DFT results

C15 YFe₂, -3% biaxial strain in the (111) plane; DFT (PBE); lattice constant a 7.191 Å; density 7.181 g/cm³; mean distance to the nearest neighbour 2.657 Å; shortest distance from Y to its first shell of neighbours 2.934 Å; longest distance from Y to its first shell of neighbours 3.186 Å; strain normal to the (111) plane 2.492 %; vs measured: unstrained YFe2 (Fd-3m): a = 7.36 Å
ferroelectric LiTaO3 (R3c), -1% uniaxial strain along [11-20]; DFT (PBEsol); lattice constant a 5.137 Å; lattice constant c 13.82 Å; density 7.485 g/cm³; mean distance to the nearest neighbour 1.939 Å; shortest distance from O to its first shell of neighbours 1.917 Å; longest distance from O to its first shell of neighbours 2.286 Å; vs measured: unstrained LiTaO3 (R3c): a = 5.152, c = 13.778 Å (stoichiometric composition); unstrained LiTaO3 (trigonal, R3c): density 7.45 g/cm³ (single crystal, 298 K)
HfZr₂VN₄ (Pmm2), spins ferromagnetic; DFT (PBE); lattice constant a 3.180 Å; lattice constant b 4.515 Å; lattice constant c 6.330 Å; density 8.549 g/cm³; mean distance to the nearest neighbour 2.210 Å
RuIr5 (C2/m), -3.6% uniaxial strain along [001]; DFT (r2SCAN); lattice constant a 4.686 Å; lattice constant b 8.228 Å; lattice constant c 4.525 Å; density 21.29 g/cm³; mean distance to the nearest neighbour 2.640 Å; shortest distance from Ru to its first shell of neighbours 2.638 Å
CuPt-ordered InAlP2 (R3m), at 0.5 GPa; DFT (PBEsol); lattice constant a 4.001 Å; lattice constant c 19.62 Å; density 3.732 g/cm³; mean distance to the nearest neighbour 2.403 Å; shortest distance from In to its first shell of neighbours 2.495 Å; longest distance from In to its first shell of neighbours 2.541 Å
K2TaNbO6 (P4/mmm); DFT (PBE); lattice constant a 4.025 Å; lattice constant c 8.051 Å; density 5.703 g/cm³; mean distance to the nearest neighbour 2.178 Å
ordered In₀.₇₅Ga₀.₂₅Se (Pm), -3.6% uniaxial strain along [100]; PBE+D3(BJ); lattice constant a 6.635 Å; lattice constant b 4.011 Å; lattice constant c 16.60 Å; density 5.489 g/cm³; mean distance to the nearest neighbour 2.575 Å; shortest distance from Se to its first shell of neighbours 2.462 Å
CsCl-type HgMn; DFT (PBEsol); lattice constant a 3.233 Å; density 12.55 g/cm³; mean distance to the nearest neighbour 2.800 Å; shortest distance from Mn to its first shell of neighbours 2.800 Å; longest distance from Mn to its first shell of neighbours 2.800 Å; vs measured: a = 3.315 Å (CsCl type)
NbVO₅ (Cm), -1.2% biaxial strain in the (001) plane; DFT (PBEsol); lattice constant a 12.15 Å; lattice constant b 3.657 Å; lattice constant c 4.029 Å; density 4.153 g/cm³; mean distance to the nearest neighbour 1.761 Å; shortest distance from Nb to its first shell of neighbours 1.774 Å
RuSn₂ (I4/mcm), at 5 GPa; DFT (r2SCAN); lattice constant a 6.316 Å; lattice constant c 5.705 Å; density 9.880 g/cm³; mean distance to the nearest neighbour 2.763 Å; shortest distance from Ru to its first shell of neighbours 2.763 Å; longest distance from Ru to its first shell of neighbours 2.853 Å; vs measured: RuSn2 (I4/mcm) at ambient pressure: a = 6.389, c = 5.693 Å (diffraction)
CsRbPtCl6 (F-43m); DFT (PBEsol); lattice constant a 10.05 Å; density 4.098 g/cm³; mean distance to the nearest neighbour 2.596 Å; shortest distance from Cs to its first shell of neighbours 3.558 Å; longest distance from Cs to its first shell of neighbours 3.558 Å
Ge₅SnSiC₅ (Pm); DFT (PBEsol); lattice constant a 6.157 Å; lattice constant b 3.250 Å; lattice constant c 8.335 Å; density 5.678 g/cm³; mean distance to the nearest neighbour 1.930 Å; β of the conventional cell 91.66 °
NdOI (P4/nmm); PBE+D3(BJ); lattice constant a 4.044 Å; lattice constant c 8.913 Å; density 6.543 g/cm³; mean distance to the nearest neighbour 2.682 Å; shortest distance from O to its first shell of neighbours 2.323 Å; longest distance from O to its first shell of neighbours 2.323 Å; vs measured: a = 4.056, c = 9.183 Å (PbFCl type)
LiNbO₃ (P2₁/c), +1.5% uniaxial strain along [010]; DFT (PBEsol); lattice constant a 6.143 Å; lattice constant b 8.314 Å; lattice constant c 9.390 Å; density 4.096 g/cm³; mean distance to the nearest neighbour 1.905 Å; shortest distance from Li to its first shell of neighbours 1.905 Å; vs measured: unstrained LiNbO3 (R3c): density 4.64 g/cm³ (298 K)
TaNbP2 (Cm); DFT (PBE); lattice constant a 11.90 Å; lattice constant b 3.336 Å; lattice constant c 6.690 Å; density 8.750 g/cm³; mean distance to the nearest neighbour 2.537 Å; β of the conventional cell 106.3 °
Ge3C (P-3m1); DFT (LDA); lattice constant a 3.698 Å; lattice constant c 12.06 Å; density 5.346 g/cm³; mean distance to the nearest neighbour 2.149 Å
CdSnP₂ (R3m), -0.8% uniaxial strain along [1-100]; DFT (PBEsol); lattice constant a 4.147 Å; lattice constant c 20.23 Å; density 4.815 g/cm³; mean distance to the nearest neighbour 2.497 Å; shortest distance from Cd to its first shell of neighbours 2.483 Å; longest distance from Cd to its first shell of neighbours 2.625 Å; vs measured: unstrained CdSnP2 (chalcopyrite, I-42d): density 4.85 g/cm³ (298 K, X-ray)
CsRbSn₂Cl₆ (P4/mmm), at 2 GPa; DFT (PBEsol); lattice constant a 5.374 Å; lattice constant c 10.76 Å; density 3.574 g/cm³; mean distance to the nearest neighbour 2.904 Å; shortest distance from Rb to its first shell of neighbours 3.761 Å; longest distance from Rb to its first shell of neighbours 3.800 Å
Zr4Co2In5 (P2/m), +1.5% biaxial strain in the (001) plane; DFT (PBEsol); lattice constant a 7.545 Å; lattice constant b 3.303 Å; lattice constant c 8.856 Å; density 7.978 g/cm³; mean distance to the nearest neighbour 2.688 Å; shortest distance from In to its first shell of neighbours 2.769 Å
KNdVO4 (Pbcm); PBE+U; lattice constant a 12.97 Å; lattice constant b 5.555 Å; lattice constant c 5.510 Å
Rb₂MnS₂ (Ibam); DFT (PBE); lattice constant a 7.145 Å; lattice constant b 13.30 Å; lattice constant c 6.420 Å; density 3.157 g/cm³; mean distance to the nearest neighbour 2.820 Å; vs measured: a = 7.119, b = 13.14, c = 6.295 Å (diffraction, on the paper's own axes)
Cu3Au-type Pt₃Sn, at 4 GPa; DFT (PBE); lattice constant a 4.035 Å; density 17.80 g/cm³; mean distance to the nearest neighbour 2.853 Å; shortest distance from Pt to its first shell of neighbours 2.853 Å; longest distance from Pt to its first shell of neighbours 2.853 Å; change in volume -1.893 %; vs measured: Pt3Sn (ordered Cu3Au type, Pm-3m) at ambient pressure: a = 3.993 Å
Li₆SiMoO₈ (Pm), -1.5% biaxial strain in the (001) plane; DFT (PBE); lattice constant a 4.937 Å; lattice constant b 6.250 Å; lattice constant c 5.516 Å; density 2.865 g/cm³; mean distance to the nearest neighbour 1.784 Å; shortest distance from Si to its first shell of neighbours 1.649 Å
Ni2PAs (C2/m), +0.8% biaxial strain in the (100) plane; DFT (PBEsol); lattice constant a 11.43 Å; lattice constant b 3.518 Å; lattice constant c 6.106 Å; density 7.075 g/cm³; mean distance to the nearest neighbour 2.295 Å; shortest distance from Ni to its first shell of neighbours 2.245 Å